Computed values

TaPd8 (I4/mmm, tetragonal) by SevenNet-0 (machine-learned potential) -> Voigt–Reuss–Hill shear modulus 40.61 GPa, Hill-averaged Young's modulus 112.6 GPa, C11 234.9 GPa, C12 123.9 GPa, C13 147.5 GPa, C33 182.7 GPa
TiPdNi2Ge2 (P4mm) by GGA-PBEsol -> magnetization M 0.03 Bohr magnetons per atom
nitronium nitrate (N2O5) (P63/mmc), at 2 GPa by r2SCAN+D3(BJ) -> volume per atom 10.7 Å3/atom; vs observed: N2O5 (P63/mmc) at ambient pressure: volume = 11.89 Å³/atom (diffraction)
ordered In0.4Al0.6As0.2Sb0.8 (Cm, monoclinic) by GGA-PBEsol -> average electron effective mass 0.05 m_0